First-principles data

O3-NaCoO₂, -4.5% axial strain in the [0001] direction / GGA-PBEsol / total energy per atom referenced to zero strain: 12.45 meV per atom / tension-positive uniaxial stress: -9.240 GPa
cristobalite-type BAsO₄ in I-4, #82 / HSE06@PBE / computed band gap: 6.50 eV
Cd2 Hg1 Se4 Zn1 in Cm, #8, (001) biaxial strain, ε = -2% / GGA-PBE / total energy per atom referenced to zero strain: 4.262 meV per atom / mean in-plane stress σ∥ (positive = tensile): -1.226 GPa
Mg4As2O9 in P-3, at 8 GPa / GGA-PBE (remark: doubtful) / directionally averaged hole effective mass (harmonic mean): 2.312 mₑ
C3 Ge1 Hf3 Sn1 in R3m, #160 / GGA-PBE (remark: doubtful: it includes the strain energy of another functional's geometry) / heat of formation: 0.08 eV/atom
ordered Ge₀.₅Si₀.₅O₂ in Cmmm, #65, -1.2% axial strain in the [001] direction / GGA-PBEsol (remark: without LO-TO splitting) / highest Γ-point phonon frequency: 875 cm^-1
Fe1 Mn1 Ni1 Pt1 in Pmmm, #47 / SevenNet-l3i5 (machine-learned potential) / bulk modulus: 157 GPa
B2 AlNi in Pm-3m, #221 / EAM (force field) / bulk modulus: 100 GPa; vs observed: bulk modulus 166 GPa
Al3NPAs in P3m1, -0.75% uniaxial strain along [0001] / GGA-PBE / volume per atom: 17.9 A^3/atom
Cu1 O2 Sn1 in P4mm, #99 / PBE+D3(BJ) / bulk modulus: 40 GPa
hcp Co / GGA-PBE / density of electronic states g(E) within roughly 0.2 eV on either side of the Fermi level: 0.870 states/eV per atom / mean carrier speed at the Fermi energy: 3.703 10⁵ m/s / spin polarisation near the Fermi level: -66.31 % / highest spin moment of any atom: 1.627 μB; vs observed: ordered moment 1.71 μB (powder, for Co)
rock salt ScS, (110) biaxial strain, ε = +1.5% / GGA-PBEsol / crystallographic density Dx: 3.673 g/cm3 / mean nearest-neighbour distance: 2.581 Å / shortest S–neighbor distance in the first coordination shell: 2.581 Å / maximum first-shell S–neighbour separation r_max: 2.615 Å / lattice strain Δd/d0 of the (110) planes: -1.187 %; vs observed: unstrained ScS (NaCl type, Fm-3m): density 3.66 g/cm³ (298 K)
Ga1 S2 Se2 V1 in P2/m, #10 / LDA (remark: doubtful: it includes the strain energy of another functional's geometry) / heat of formation: -0.57 eV/atom
Hf1 V1 in P-6m2, #187 / PET-OMat-S (machine-learned potential) / C44: 16.79 GPa
Mo1 S2 Se2 Ti1 in P3m1, #156 / PBE+D3(BJ) / crystallographic density Dx: 5.324 g/cm3 / mean nearest-neighbour distance: 2.450 Å / a-axis lattice constant: 3.286 Å / lattice parameter c: 12.20 Å / average distance from the Ti site to its 6 nearest neighbors: 2.471 Å
ordered Sr₀.₅Ba₀.₅F₂ in P4/mmm, #123 / WC / volume per atom: 17.7 A^3/atom